Computed values

| compound | space group | case | method | remark | result | experiment |
|---|---|---|---|---|---|---|
| PbRu2ZrO6 | P4/mmm | - | rVV10 | - | net spin moment 0.12 μB per atom | - |
| TiPtSSe3 | P3m1 | - | r²SCAN+rVV10 | doubtful: it includes the strain energy of another functional's geometry | formation enthalpy -0.93 eV/atom | - |
| TaMoSe2S2 | - | sheet | r²SCAN | - | formation enthalpy -0.94 eV/atom | - |
| NbW2Mo2 | Fmm2 | (001) in-plane biaxial strain of +1.5%, no out-of-plane cell relaxation | GGA-PBEsol | - | mean NN distance 2.733 Å; minimum distance from W to its nearest neighbors 2.717 Å; maximum distance from W to its first-shell neighbors 3.237 Å | - |
| In4Se3S | P3m1 | - | PBE+D3 | - | volume 29.0 Å³/atom | - |
| WMo2ReS8 | P3m1 | +1% (0001) biaxial strain | PBE+D3(BJ) | - | lattice strain perpendicular to the (0001) planes -0.437 % | - |
| HfTi5N6 | C2/m | [100] axis strained uniaxially by -1.6% | AM05 | - | density of states N(E) averaged over approximately E_F ± 0.4 eV 0.387 states/eV per atom | - |
| BaSrCa2Sn2 | Pmn21 | - | PET-OMAD-S (machine-learned potential) | - | volume 35.1 Å³/atom | - |
| Ta6NbC7 | R-3m | +2% (0001) biaxial strain | GGA-PBE | - | density of states N(E) averaged over approximately E_F ± 0.4 eV 0.320 states/eV per atom | - |
| TiTaCo6 | P4/mmm | shear strain of +3.38% between the [110] and [001] directions | r²SCAN | - | density of states N(E) averaged over approximately E_F ± 0.2 eV 0.805 states/eV per atom; elastic strain energy 7.419 meV atom⁻¹; shear stress 6.157 GPa | - |
| TaVN2 | Pmm2 | - | RPBE | - | formation enthalpy -0.93 eV/atom | - |
| Co3Pt2Cu3 | P4mm | -3% (001) biaxial strain | SevenNet-l3i5 (machine-learned potential) | - | volume 12.2 Å³/atom | - |
| TiMo3S8 | P-6m2 | -3% biaxial strain in the (0001) plane | rev-vdW-DF2 | - | volume 17.4 Å³/atom | - |
| ZrNb2N3 | P-62m | - | PET-OMAD-S (machine-learned potential) | - | volume 10.8 Å³/atom | - |
| Cd2SbI | P-6m2 | under an applied pressure of 0.5 GPa | SevenNet-0 (machine-learned potential) | - | volume 30.6 Å³/atom | - |
| Al2NAs | R3m | - | GGA-PBE | - | density 3.637 g/cm³; mean NN distance 2.065 Å; lattice parameter a 3.538 Å; c 18.06 Å; average distance from the As site to its 4 nearest neighbors 2.379 Å | - |
| Cd2Zn2PbGeO8 | Pmm2 | shear strain of +1.5% between the [100] and [010] directions | GGA-PBE | - | mean NN distance 2.028 Å; minimum distance from Pb to its nearest neighbors 2.084 Å; maximum distance from Pb to its first-shell neighbors 2.262 Å | - |
| willemite-II trisilicon tetranitride | - | - | MACE-MPA-0 (machine-learned potential) | without LO-TO splitting | maximum zone-center phonon frequency (no LO-TO splitting) 919 1/cm | Si3N4 (P63/m): highest zone-centre phonon 1047 cm⁻¹ (Raman) |
| ZnSnO2 | P4/nmm | under an applied pressure of 4 GPa | rev-vdW-DF2 | - | relative volume change -5.935 % | - |
| Sc2InN3 | C2/m | - | DFT-LDA | - | calculated E_gap 0.74 eV | - |
| SrCaCo2O5 | Pmmm | - | PET-OMat-S (machine-learned potential) | - | volume 12.3 Å³/atom | - |
| In3P2As | I-4m2 | +0.8% (100) biaxial strain | GFN1-xTB (tight binding) | - | elastic strain energy 1.036 meV atom⁻¹; average in-plane stress (tensile positive) 0.784 GPa | - |
| HfTi3C2N2 | Pmm2 | [010] axis strained uniaxially by +1.5% | GGA-PBEsol | - | maximum distance from C to its first-shell neighbors 2.202 Å; mean transverse normal strain -0.259 % | - |
| W2MoN3 | P3m1 | - | PET-OMAD-S (machine-learned potential) | - | formation enthalpy -0.27 eV/atom | - |